DFT results

Crystal; Space group; System; measured; Theory; Volume per atom [A^3/atom]
Ga1 Se2 Y3; #71; at 1.5 GPa; -; PBEsol; 23.1
SrZrN2; I-42d; -; -; PBEsol; 17.4
BaNiS3; P63/mmc; -; -; PBEsol; 20.4
C1 O1; #62; -; -; HSE06+D3; 22.0
Ba1 Ca2 Sn1; #63; -; -; HISS; 40.8
TaAu3; Pmmn; -; -; HSE06; 17.2
L10 CoPt; -; -2.25% biaxial strain in the (001) plane; unstrained CoPt (P4/mmm): volume 13.34 Å³/atom (diffraction); MEAM (force field); 13.3
ordered CdS0.6Te0.4; #44; -; -; HSE06; 29.1